{"formula": "ReMoS3Te", "sg": "P3m1, no. 156", "case": "at 3 GPa", "xc": "vdW-DF3-opt1", "DOS within ~0.2 eV of EF [states/eV per atom]": 0.346}
{"formula": "CaMgGe", "sg": "F-43m", "xc": "TASK", "conduction-band effective mass [mₑ]": 0.34}
{"formula": "AgLi2PS4", "sg": "I-42m", "xc": "r2SCAN", "lowest q = 0 optical phonon frequency ν_opt (minus sign if imaginary) [1/cm]": 52.32, "direction-averaged optical dielectric constant": 4.870, "zero-frequency electronic refractive index (directional average)": 2.207, "linear birefringence (e-ray index minus o-ray index)": -0.182}
{"formula": "RuPt", "sg": "Pmma, no. 51", "xc": "HSE06", "computed electronic band gap [eV]": 0.0}
{"formula": "Cs2Ga2BiAsO", "sg": "Cm, no. 8", "xc": "PBEsol", "conduction-band effective mass [mₑ]": 0.22}
{"formula": "rhombohedral In2O3", "case": "(11-20) in-plane biaxial strain of +1.5%", "experimental value": "unstrained In2O3 (cubic bixbyite, Ia-3): band gap = 2.7 eV (single crystal, photoemission)", "xc": "HSE06", "computed minimum vertical band gap [eV]": 2.589}
{"formula": "Ba4Sr2Se3Te3", "sg": "P-1, no. 2", "xc": "PBEsol", "directionally averaged hole effective mass (harmonic mean) [mₑ]": 0.416, "GH [GPa]": 21.23, "E_VRH [GPa]": 53.43, "frequency of the highest optical mode at Γ in the computed cell [1/cm]": 132.0, "energy relative to the composition-weighted average of Ba2SeTe and Sr2SeTe in their R-3m forms [meV per atom]": 11.02, "νH": 0.258}
{"formula": "GaSiCN", "sg": "P3m1, no. 156", "case": "constrained to the AlSiCN lattice", "xc": "LDA", "computed minimum vertical band gap [eV]": 3.141}
{"formula": "Sr2CdO3", "sg": "Imm2, no. 44", "case": "(001) in-plane biaxial strain of +2.4%", "xc": "HSE06", "computed minimum vertical band gap [eV]": 2.979, "E_strained − E_unstrained [meV per atom]": 10.40, "⟨σ∥⟩ (tension positive) [GPa]": 4.236}
{"formula": "HfSn2GeO8", "sg": "C2/m, no. 12", "xc": "PET-OMAD-S (machine-learned potential)", "GH [GPa]": 98.59, "E_VRH [GPa]": 254.3, "νH": 0.290, "aggregate compressional wave velocity VP [km/s]": 6.698, "transverse sound velocity vt of the polycrystalline aggregate [km/s]": 3.644, "θD from elastic constants [K]": 536.3}
{"formula": "GaAlB2N4", "sg": "R3m, no. 160", "xc": "LAK", "computed minimum vertical band gap [eV]": 4.336}
{"formula": "ε-InSe", "experimental value": "InSe (R3m): thermal conductivity = 8.5 W/(m K) (in the basal plane, 295 K, beam-offset time-domain thermoreflectance), thermal conductivity = 0.76 W/(m K) (along c, 295 K, time-domain thermoreflectance); InSe (γ, R3m): thermal conductivity = 10.42 W/(m K) (in the basal plane)", "xc": "r2SCAN+D3(BJ)", "lowest q = 0 optical phonon frequency ν_opt (minus sign if imaginary) [1/cm]": 17.30, "orientation-averaged phonon thermal conductivity at 300 K [W/(m·K)]": 7.874, "phonon thermal conductivity perpendicular to the c-axis at 300 K [W/(m·K)]": 11.22, "κL,c(300 K) [W/(m·K)]": 1.183, "mean phonon thermal conductivity κph at 300 K, excluding phonon-isotope scattering [W/(m·K)]": 8.040}
{"formula": "half-Heusler MgPtSb", "sg": "F-43m", "xc": "HISS", "DOS within ~0.4 eV of EF [states/eV per atom]": 0.360}
{"formula": "BaBiO2Br", "sg": "I4mm, no. 107", "xc": "PET-OMat-S (machine-learned potential)", "atomic volume [Å^3/atom]": 24}
{"formula": "RbMgSbI6", "sg": "P312, no. 149", "xc": "HSE06", "computed electronic band gap [eV]": 3.2}
{"formula": "Ag3AuSe2", "sg": "R32, no. 155", "case": "under uniaxial strain of -2% in the [11-20] direction", "xc": "PET-MAD-S 1.6 (machine-learned potential)", "lowest q = 0 optical phonon frequency ν_opt (minus sign if imaginary) [1/cm]": 49.86}